The (001) surface of B20 RuGe in P213 (9.7 Å film) was studied in hybrid DFT (HSE06), where its calculated VBM–CBM gap equals 0.00 eV. Experiment gives bulk RuGe (B20 cubic, P213) a band gap of 0.15 eV (ceramic, electrical resistivity). The (0 0 1) face of rutile SnO2 (8.0 Å thick film) was studied in vdW-DF-cx, where its γ_surf equals 2.12 J/m2. Within PBE+D3(BJ), the (11-20) face of Cd2PCl in #156 (8.6 Å thick film) (remark: doubtful: it includes the strain energy of another functional's geometry) is found to have a γ_surf of 0.32 J/m2. TiTa2NbCo8 in #156 was studied in DFT-PBEsol, where its average DOS within approximately ±0.4 eV of the Fermi level equals 1.397 states/eV per atom, its near-E_F spin polarization equals -7.65 % and its maximum atom-resolved spin moment equals 0.616 μ_B. The (0 1 0) face of Li5AlO4 in #59 (9.6 Å thick film) was studied in PET-MAD-S 1.6+D3(BJ) (machine-learned potential), where its γ_surf equals 1.41 J/m2. Within vdW-DF-C09, the (0 0 1) face of rutile HfO2 (8.0 Å thick film) is found to have a valence band maximum below the vacuum level of 5.08 eV. In2PAs in I-42d was studied in DFT-PBEsol (remark: doubtful: the gap is so narrow that the bands may be crossed or inverted), where its calculated min. direct gap equals 0.111 eV. Within DFT (LDA), the (1 0 0) face of NbCrN in #129 (4.5 Å thick film) (remark: doubtful) is found to have a work function φ of 4.35 eV.